Calculated properties

| compound | space group | case | method | result | measured |
|---|---|---|---|---|---|
| Ga3Al | I4/mmm | at 8 GPa | PBE | a-axis lattice constant 4.047 Å; lattice constant c 8.009 Å; theoretical density 5.979 g/cm^3; nearest-neighbor distance averaged over all atoms 2.847 Å; distance from aluminum to the closest atom in its first coordination shell 2.847 Å; first-shell Al bond distance (max.) 2.862 Å | - |
| TaSnPtS6 | P3m1 | at 2 GPa | rev-vdW-DF2 | a-axis lattice constant 3.519 Å; lattice constant c 16.29 Å; theoretical density 6.532 g/cm^3; nearest-neighbor distance averaged over all atoms 2.478 Å; distance from tin to the closest atom in its first coordination shell 2.545 Å; first-shell Sn bond distance (max.) 2.547 Å | - |
| HfZr2Nb2N5 | R3m | - | r²SCAN | a-axis lattice constant 3.186 Å; lattice constant c 38.96 Å; theoretical density 8.972 g/cm^3; nearest-neighbor distance averaged over all atoms 2.237 Å; distance from hafnium to the closest atom in its first coordination shell 2.217 Å; first-shell Hf bond distance (max.) 2.249 Å | - |
| LaScAl2O6 | Imm2 | - | PBEsol | a-axis lattice constant 5.291 Å; b 7.399 Å; lattice constant c 5.216 Å; theoretical density 5.429 g/cm^3; nearest-neighbor distance averaged over all atoms 1.958 Å; distance from oxygen to the closest atom in its first coordination shell 1.873 Å | - |
| BaGe | Cmcm | - | PBE | a-axis lattice constant 5.076 Å; b 12.17 Å; lattice constant c 4.340 Å; theoretical density 5.200 g/cm^3; nearest-neighbor distance averaged over all atoms 3.066 Å | a = 5.062, b = 11.954, c = 4.301 Å (X-ray diffraction, on the paper's own axes) |
| 2H-CuAlO2 | P6_3/mmc | +2.4% biaxial strain in the (0001) plane | PBEsol | a-axis lattice constant 2.919 Å; lattice constant c 11.20 Å; theoretical density 4.925 g/cm^3; nearest-neighbor distance averaged over all atoms 1.873 Å; distance from copper to the closest atom in its first coordination shell 1.853 Å; first-shell Cu bond distance (max.) 1.853 Å | unstrained CuAlO2 (P63/mmc): a = 2.858, c = 11.293 Å (diffraction); unstrained CuAlO2 (rhombohedral, R-3m): density = 5.104 g/cm³ (X-ray) |
| W3Mo5 | Cmm2 | +1.2% uniaxial strain along [100] | r²SCAN | a-axis lattice constant 3.198 Å; b 4.463 Å; lattice constant c 17.81 Å; theoretical density 13.47 g/cm^3; nearest-neighbor distance averaged over all atoms 2.739 Å; distance from tungsten to the closest atom in its first coordination shell 2.742 Å | - |
| Sc4InN5 | C2/m | +0.8% uniaxial strain along [001] | PBEsol | a-axis lattice constant 10.56 Å; b 3.193 Å; lattice constant c 7.863 Å; theoretical density 5.253 g/cm^3; nearest-neighbor distance averaged over all atoms 2.215 Å; distance from indium to the closest atom in its first coordination shell 2.317 Å | - |
| SnSiO4 | Cc | - | PBE | a-axis lattice constant 9.594 Å; b 5.218 Å; lattice constant c 9.415 Å; theoretical density 3.244 g/cm^3; nearest-neighbor distance averaged over all atoms 1.685 Å; lattice parameter β (conventional cell) 113.7 deg | - |
| Si5C4Ge | Imm2 | -1.5% biaxial strain in the (001) plane | r²SCAN | a-axis lattice constant 3.111 Å; b 16.18 Å; lattice constant c 4.642 Å; theoretical density 3.711 g/cm^3; nearest-neighbor distance averaged over all atoms 1.932 Å; distance from germanium to the closest atom in its first coordination shell 2.270 Å | - |
| LiBiV4O12 | P-1 | at 7.5 GPa | r²SCAN | a-axis lattice constant 4.918 Å; b 6.639 Å; lattice constant c 6.999 Å; theoretical density 5.121 g/cm^3; nearest-neighbor distance averaged over all atoms 1.766 Å; distance from lithium to the closest atom in its first coordination shell 2.104 Å | - |
| Pd6SiGe2 | P3 | +1.6% biaxial strain in the (0001) plane | PBE | a-axis lattice constant 6.790 Å; lattice constant c 3.430 Å; theoretical density 9.844 g/cm^3; nearest-neighbor distance averaged over all atoms 2.513 Å; distance from palladium to the closest atom in its first coordination shell 2.462 Å; first-shell Pd bond distance (max.) 3.320 Å | - |
| WTi4C5 | R-3m | - | PBE | a-axis lattice constant 3.065 Å; lattice constant c 37.72 Å; theoretical density 7.068 g/cm^3; nearest-neighbor distance averaged over all atoms 2.164 Å | - |
| HfVO4 | P-42_1m | +1% biaxial strain in the (001) plane | PBEsol | a-axis lattice constant 4.730 Å; lattice constant c 6.052 Å; theoretical density 7.197 g/cm^3; nearest-neighbor distance averaged over all atoms 1.946 Å; distance from hafnium to the closest atom in its first coordination shell 2.064 Å; first-shell Hf bond distance (max.) 2.111 Å | - |
| CdZnO2 | Cm | - | r²SCAN | a-axis lattice constant 12.50 Å; b 3.401 Å; lattice constant c 8.179 Å; theoretical density 6.210 g/cm^3; nearest-neighbor distance averaged over all atoms 2.027 Å; lattice parameter β (conventional cell) 104.4 deg | - |
| Rb2S3 | Cmc2_1 | +0.5% biaxial strain in the (100) plane | PBE | a-axis lattice constant 7.539 Å; b 10.75 Å; lattice constant c 7.980 Å; theoretical density 2.744 g/cm^3; nearest-neighbor distance averaged over all atoms 2.593 Å; distance from rubidium to the closest atom in its first coordination shell 3.281 Å | Rb2S3 (Cmc21): a = 7.513, b = 10.375, c = 7.769 Å (diffraction, on the paper's own axes); unstrained Rb2S3 (Cmc21): density = 2.68 g/cm³ |